DFT results

SnCdI3Br (Cm, monoclinic), freestanding sheet, 1-layer slab by rev-vdW-DF2 => reciprocal of the direction-averaged inverse hole effective mass 0.830 m_0
Ba2LaNbO6 (C2/m), F substituting for O (3-fold site), 1 in 18 by DFT (PBEsol) => substitution energy 0.11 eV
rock-salt BaTe (Fm-3m), (110) surface, 9.8 Å film by DFT (PBEsol) => electron affinity χ 2.58 eV [expt.: BaTe (cubic, Fm-3m): electron affinity = 1.43 eV (298 K)]
SrH2 (Fm-3m, cubic), (1 1 0) surface plane, 8.3 Å slab by HSE06 hybrid DFT => calculated bandgap energy 2.61 eV
InBiSnTe4 (R3m, rhombohedral) by rev-vdW-DF2 => ΔE_f -0.26 eV per atom
FeB-type TiSi, neutral Si vacancy (VSi), 32-site supercell by r2SCAN meta-GGA => D(E) averaged from about 0.4 eV below to about 0.4 eV above E_F 0.530 states/eV per atom
GaAgSeTe (Cc, monoclinic), (0 1 0) surface plane, 12.9 Å slab by PET-OMAD-S (machine-learned potential) => specific surface energy 0.27 J/m2
Ag, (0 0 1) surface plane, 6.1 Å slab by LDA (VWN) (remark: doubtful: it includes the strain energy of another functional's geometry) => specific surface energy 1.31 J/m2 [expt.: Ag (Fm-3m): mean surface energy = 1.14 J/m² (crystal-vapour)]
Mg3HgS3Se (P3m1, trigonal), (11-20) surface plane, 8.3 Å slab by PET-OMAD-S (machine-learned potential) => specific surface energy 0.44 J/m2
Sr2LiGe3 (Pnnm, orthorhombic) by DFT (PBE) => D(E) averaged from about 0.4 eV below to about 0.4 eV above E_F 0.234 states/eV per atom
Na2BiNbO6 (R3), neutral O vacancy (site 1 of 2), 30-atom cell, from the pure elements by DFT (PBE) (remark: doubtful: it includes the strain energy of another functional's geometry) => E_form 0.27 eV
chalcopyrite InAgSe2, (1 1 0) surface plane, 8.8 Å slab by DFT-LDA => E_vac − E_VBM 5.75 eV
HfSe2, neutral Hf vacancy (VHf) in a sheet, 36-atom simulation cell, biaxially strained in-plane by +1% by DFT (PBEsol) (remark: doubtful: the moment doesn't fit the electron count, so bands are partly filled on this k-mesh) => calculated widest band gap in the vicinity of the Fermi level 0.717 eV, calculated gap between the highest occupied and lowest unoccupied levels 0.000 eV
Cu5Pt (P-3m1, trigonal), Cu-site Fe (FeCu) (site 3 of 3), doped with 20% iron by DFT (PBEsol) => D(E) averaged from about 0.4 eV below to about 0.4 eV above E_F 0.821 states/eV per atom
VIr3 (Pm-3m) by rev-vdW-DF2 => calculated bandgap energy 0.00 eV
Sn2S3Se (Cm), sheet, 3 layers by DFT-LDA => reciprocal of the direction-averaged inverse hole effective mass 0.444 m_0
InSb, (1 1 0) surface plane, 11.5 Å slab by r²SCAN+rVV10 => E_vac − E_VBM 4.73 eV [expt.: ionisation energy = 4.84 eV (single crystal, (110) face, 1x1 surface)]
In3Ga2P2As3 (R3m) by PET-OMat-S (machine-learned potential) => arithmetic mean of the Voigt and Reuss shear moduli 29.65 GPa, aggregate Young's modulus Y (VRH) 75.34 GPa, C11 97.37 GPa, C12 34.84 GPa, C13 29.26 GPa, C33 111.7 GPa
W2AuAl5 (P4/mmm), neutral Al-on-W antisite (next to 8 Al and 4 Au), 32-atom cell by DFT (PBE) => mean radial displacement of the defect's first coordination shell (positive outward) 0.006 Å, maximum host-atom displacement 0.148 Å
InGaNSb (R3m), (11-20) surface, 3.9 Å film by PET-OMat-S (machine-learned potential) => specific surface energy 0.22 J/m2
GaAlPSb (R3m) by DFT-LDA => calculated gap between the highest occupied and lowest unoccupied levels 0.173 eV
Sr (Im-3m) by PET-OMAD-S (machine-learned potential) => cell volume per atom 51.1 Å³/atom [expt.: Sr (Fm-3m): volume = 56.32 Å³/atom (diffraction)]
AlBNAs (Cm, monoclinic) by PET-MAD-S 1.6 (machine-learned potential) => cell volume per atom 16.2 Å³/atom
GaBN2 (R3m, rhombohedral), (11-20) surface plane, 7.2 Å slab by DFT (PBEsol) => mean distance to the closest neighbouring atom 1.605 Å, vertical distance between the film's topmost and bottommost nuclei 6.153 Å, shortest interatomic distance d_min 1.462 Å